Calculated properties

Crystal  Space group  Case  Method  Remark  Result  lab value
Pd3Co2CuIn6  R-3, no. 148  -  SevenNet-l3i5 (machine-learned potential)  -  bulk elastic modulus 83 GPa  -
YPdZnSi2  I-4m2, no. 119  -  r²SCAN+SOC  -  average volume per atom 16.8 Å³ per atom  -
ScPt2Zn3  P6/mmm, no. 191  -  HISS  -  lowest ω_opt(Γ) (< 0 if imaginary) 49.58 cm^-1  -
Y3LuGa4  Cm  -  r²SCAN  -  ΔH_f -0.75 eV/atom  -
NaBrF2  P63/mmc, no. 194  12 GPa  r²SCAN  -  lowest ω_opt(Γ) (< 0 if imaginary) -92.36 cm^-1  -
Ta5Mo  Cmmm, no. 65  -  GGA-PBEsol  -  Debye temperature from elastic constants 259.9 K  -
SnGeBi2Te5  R3m, no. 160  under uniaxial strain of +2.4% in the [1-100] direction  rVV10  -  strain energy 2.648 meV per atom; σ (uniaxial, tension positive) 1.012 GPa  -
SnGeSTe  Pm, no. 6  +1% biaxial (100) strain at constant perpendicular cell length  GGA-PBEsol  -  strain energy 1.584 meV per atom; half-trace of the in-plane stress tensor (compression negative) 0.923 GPa  -
Sr3Sc2Ag2O5Se2  I4/mmm, no. 139  -  r²SCAN+D3(BJ)  without LO-TO splitting  highest Γ-point phonon frequency 764 cm^-1  -
Cs2BaCa2Se4  C2/m, no. 12  -  r²SCAN+D3(BJ)  -  average high-frequency dielectric constant 3.749; direction-averaged n(0) 1.936  -
MgTiIrGa  F-43m, no. 216  -  GGA-PBEsol  -  reciprocal of the direction-averaged inverse hole effective mass 0.706 m0; VRH shear modulus G 61.04 GPa; VRH-averaged elastic modulus E 162.7 GPa; stiffness matrix element C11 191.3 GPa; stiffness matrix element C12 146.8 GPa  -
WTiSi3C5  P3m1, no. 156  under uniaxial strain of -0.8% in the [11-20] direction  HSE06  -  theoretical E_g 0.00 eV  -
Sr3Ca3GeO8  C2/m, no. 12  (001) in-plane biaxial strain of -1.5%  rigid-ion Morse (force field)  -  strain energy 4.970 meV per atom; half-trace of the in-plane stress tensor (compression negative) -3.574 GPa  -
KC2N2Br  C2/m, no. 12  -  GGA-PBEsol  -  theoretical E_g 5.34 eV  -
Ni3In2Se2  R-3m  -  GGA-PBEsol  -  average volume per atom 16.6 Å³ per atom  -
Ag3AuSe2  R32, no. 155  under uniaxial strain of +1% in the [11-20] direction  GGA-PBEsol  -  density of electronic states g(E) within roughly 0.2 eV on either side of the Fermi level 0.065 states/eV per atom; strain energy 0.156 meV per atom; σ (uniaxial, tension positive) 0.240 GPa  -
MgB2SiO6  R-3  -  r²SCAN  without LO-TO splitting  highest Γ-point phonon frequency 1253 cm^-1  -
Ba2CuNiO4  C2/m, no. 12  (001) in-plane biaxial strain of -2%  HSE06  -  cell length a 8.986 Å; length of lattice vector b 5.713 Å; cell length c 4.847 Å; theoretical density 6.151 g/cm^3; mean NN distance 2.075 Å; shortest Cu–X distance (X in the first shell) 1.947 Å  -
Sn3N4  R-3m, no. 166  -  GGA-PBEsol  -  ΔH_f 0.37 eV/atom  -
RbAu2PSe4  I222, no. 23  -  WC  -  ΔH_f -0.32 eV/atom  -
TiIrGe  P63/mmc, no. 194  -  HSE06  doubtful  density of electronic states g(E) within roughly 0.2 eV on either side of the Fermi level 0.400 states/eV per atom  -
TiPt2Al  Fm-3m, no. 225  -  RPA@r²SCAN  doubtful: it includes the strain energy of another functional's geometry  ΔH_f -0.92 eV/atom  -
Zr2C  P-3m1  -  GGA-PBEsol  -  c-axis resistivity scaling figure of merit (ρ_0λ) 32.35 10⁻¹⁶ Ω m²  -
MgTiPdIn  P4mm, no. 99  -  HSE06  -  lowest ω_opt(Γ) (< 0 if imaginary) 84.63 cm^-1  -
RbK2P  Fm-3m  -  LDA  -  electron effective mass m* 0.12 m0  -
Ca2CdTe2S  Immm  -  BEEF-vdW  -  electron effective mass m* 0.65 m0  -
kesterite-type Cu2ZnSnS4  -  -  r²SCAN  -  average volume per atom 19.8 Å³ per atom  volume 20.02 Å³/atom (293 K, diffraction)
WTi5C3N3  P4mm, no. 99  -  GGA-PBEsol  -  density of electronic states g(E) within roughly 0.4 eV on either side of the Fermi level 0.313 states/eV per atom; VRH shear modulus G 207.4 GPa; VRH-averaged elastic modulus E 506.8 GPa; stiffness matrix element C11 576.8 GPa; stiffness matrix element C12 222.1 GPa; stiffness matrix element C13 128.2 GPa  -
antifluorite K2Te  -  under uniaxial strain of +3% in the [001] direction  r²SCAN-L  -  theoretical E_g 2.36 eV  -
GaBiTe2  R-3m  -  MS2  -  ΔH_f -0.19 eV/atom  -
NaYIn2Cl6  R3, no. 146  -  optB88-vdW  -  reciprocal of the direction-averaged inverse hole effective mass 1.206 m0  -
TiTaO4  I41md, no. 109  -  r²SCAN  -  cell length a 6.664 Å; cell length c 6.123 Å; theoretical density 7.153 g/cm^3; mean NN distance 1.970 Å  -